DFT results

When OsAl (Pm-3m) is measured, the formation enthalpy is -77 kJ/mol (powder, direct synthesis calorimetry). When OsAl [Pm-3m] is calculated with PBEsol on r²SCAN geometries, the ΔHf is -0.35 eV atom⁻¹.
Experimentally, IrSi (Pnma) has a formation enthalpy of -128 kJ/mol (298 K). When iridium monosilicide [Pnma] is calculated with optB86b-vdW on r²SCAN geometries, the ΔHf is -0.65 eV atom⁻¹.